Computed values

Task: estimate the EAM (force field) result for Pd2NiFe9 [P4/mmm, tetragonal] (remark: doubtful: it relaxed to a cell whose proportions differ from the given one's by over 8%).
Answer: wavenumber of the lowest-lying optical phonon at the Brillouin zone centre (negative if imaginary) 103.6 cm^-1

Q: What does DFT (LDA) give for InScYN3 [P3m1, trigonal] (remark: doubtful: it includes the strain energy of another functional's geometry)?
A: The formation energy per atom is -1.42 eV/atom.

Q: What does DFT (PBEsol) give for Al3PtNi [P3m1, trigonal] (on the lattice of NiCuAl3)?
A: The electronic density of states near the Fermi level (within about 0.2 eV) is 0.200 states/eV per atom.

Task: estimate the DFT (r2SCAN) result for Pt6FeCo [I4/mmm, tetragonal].
Answer: electronic density of states near the Fermi level (within about 0.4 eV) 0.795 states/eV per atom and max. atomic spin moment ms 3.546 μB

Task: estimate the PET-OMAD-S (machine-learned potential) result for CsGeClI2 [Pmmm, orthorhombic].
Answer: cell volume per atom 36.0 Å3/atom

Task: estimate the DFT (PBEsol) result for cinnabar-phase HgSe [P3121].
Answer: cell volume per atom 23.1 Å3/atom
Experimentally, HgSe (F-43m) has a volume of 28.15 Å³/atom (diffraction).

Q: What does DFT (PBEsol) give for AlRuCe2O6 [P4/mmm, tetragonal]?
A: The a-axis lattice constant is 5.396 Å, the cell length c is 3.818 Å, the mass density is 7.532 g/cm3, the mean nearest-neighbour distance is 2.030 Å, the minimum first-shell distance around Ru is 1.909 Å and the maximum first-shell Ru–neighbour separation r_max is 1.980 Å.

Q: What does DFT (r2SCAN) give for H4NF [P63mc, hexagonal] (+1% biaxial strain in the (0001) plane, other dimensions held) (remark: without LO-TO splitting)?
A: The highest-frequency Γ mode without LO–TO splitting is 3180 cm^-1.
Measurements on unstrained H4NF (P63mc) find a highest zone-centre phonon of 2876 cm⁻¹ (powder, Raman spectroscopy).

Q: What does PET-OMat-S+D3(BJ) (machine-learned potential) give for BaSe [Fm-3m, cubic] (on the lattice of BaS)?
A: The compression modulus is 57 GPa.
Experimentally, BaSe (Fm-3m) has a bulk modulus of 43 GPa (high-pressure x-ray diffraction).

Task: estimate the DFT (PBEsol) result for LaAlGe [P-6m2].
Answer: formation energy per atom -0.71 eV/atom

Q: What does DFT (r2SCAN) give for a sheet of ZrSnSe2Te2 (+3% biaxial strain in its plane) (remark: doubtful)?
A: The E_vac − EF is 5.81 eV.

Task: estimate the DFT (PBE) result for HfGeSi4N8 [I-4] (-3% biaxial strain in the (001) plane).
Answer: cell volume per atom 10.7 Å3/atom

Q: What does TPSS give for simple cubic Ge [Pm-3m, cubic]?
A: The electronic density of states at the Fermi level N(EF) is 0.459 states/eV per atom, the Voigt–Reuss–Hill shear modulus is 19.64 GPa, the VRH-averaged elastic modulus E is 54.80 GPa, the C11 is 202.2 GPa, the C12 is 29.87 GPa and the C44 is 2.15 GPa.
As measured, Ge (Fd-3m) has a Young's modulus of 132 GPa. As measured, Ge (cubic, Fd-3m) has a shear modulus of 53.82 GPa (298 K).

Q: What does SevenNet-0 (machine-learned potential) give for TiNbSr2O6 [P4/mmm, tetragonal]?
A: The cell volume per atom is 13.0 Å3/atom.

Q: What does DFT (PBEsol) give for a sheet of SnGeS2Se2 (+2% uniaxial strain along a shortest lattice vector, other dimensions held)?
A: The strain energy Es is 3.228 meV per atom and the uniaxial stress as force per unit width (positive for tension) is 1.342 N/m.

Q: What does DFT (PBEsol) give for phenacite-type Ge3N4 (+2.4% biaxial strain in the (0001) plane)?
A: The cell volume per atom is 13.0 Å3/atom.